Calculated properties

Formula; Space group; System; Functional; Computed E_g (direct) [eV]; lab value
2H-PbI2; P-3m1; sheet, 2 layers; HSE06@PBE; 3.104; bulk PbI2 (P-3m1): band gap = 2.34 eV (298 K)
CdPbSSe(112̄0); R3m, No. 160; 6.1 Å slab; HSE06@PBE; 2.829; -
2H-SnS2; P-3m1; sheet, 1 layer; PBE0@PBE; 3.394; bulk SnS2 (CdI2 type, P-3m1): smallest direct gap = 2.88 eV (single crystal, forbidden direct transitions, optical absorption)
BiSbS3; P21/m; sheet, 1 layer; HSE06@PBE; 1.790; -
HfSnS₄; C2/m, No. 12; nanosheet, 3 monolayers; PBE+D3(BJ); 0.889; -
ZrO2; Pca21; -; HSE06@PBE; 6.021; ZrO2 (monoclinic, P21/c): smallest direct gap = 5.3 eV (electron energy loss spectroscopy)
ordered Li₂Ge₀.₅Si₀.₅S₃; Cm, No. 8; -; HSEsol; 3.530; -
MgSnN₂(112̄0); P3m1, No. 156; 3.5 Å slab; HSE03; 2.185; bulk MgSnN2 (alloy, Fm-3m): band gap = 2.3 eV
FeSi-type RuSi; P213; -; GGA-PBEsol; 0.306; band gap = 0.31 eV (activated resistivity)
InN(110); F4̄3m, No. 216; 8.9 Å slab; HSEsol; 1.103; bulk InN (zincblende, F-43m): band gap = 0.61 eV (direct)
AlN; F-43m; (110) surface, 4.6 Å film; HSE06@PBE; 3.417; AlN (F-43m): smallest direct gap = 5.93 eV (film, spectroscopic ellipsometry)
InAl₂P₃(112̄0); P3m1, No. 156; 5.9 Å slab; HSEsol; 1.263; -
wurtzite GaSb(101̄0); P6₃mc, No. 186; 7.6 Å slab; GGA-PBEsol; 0.660; GaSb (P63mc): band gap = 0.84 eV (nanostructure, monochromated valence EELS onset)
Sb₂Se₂Te; R3m, No. 160; -; HSE06 hybrid DFT; 0.611; -
ordered In₀.₅Ga₀.₅P₀.₅As₀.₅(112̄0); P3m1, No. 156; 8.3 Å slab; GGA-PBE; 1.373; -
Li₃Bi; P6₃/mmc, No. 194; -; SCAN; 1.211; -
GaAl₂AsSb₂(112̄0); P3m1, No. 156; 8.6 Å slab; LAK; 1.538; -
pyrite-type ZnSe₂(110); Pa3̄, No. 205; 6.7 Å slab; HSE06 hybrid DFT; 1.665; -
ordered Sn₀.₅Ge₀.₅O₂(010); Pmn2₁, No. 31; 9.3 Å slab; r2SCAN meta-GGA; 1.984; -
GeO₂(100); P4₃2₁2, No. 96; 10.0 Å slab; HSE06 hybrid DFT; 4.984; bulk GeO2 (rutile, P42/mnm): band gap = 4.6 eV (single crystal, spectroscopic ellipsometry)
AlAs(110); -; 16.2 Å slab; HSE06 hybrid DFT; 2.315; bulk AlAs (F-43m): smallest direct gap = 3.13 eV
ordered Mg₀.₅Cd₀.₅Se(110); I4̄2d, No. 122; 17.0 Å slab; PBE0@PBE; 3.391; -
KMgSb(100); P4/nmm, No. 129; 9.7 Å slab; HSE06@PBE; 1.513; -
wurtzite CdO; -; -; HSE06 hybrid DFT; 1.122; CdO (Fm-3m): smallest direct gap = 2.22 eV (polycrystal, optical, degenerate n-type, annealed at 800 C, Burstein shifted, photocurrent spectroscopy)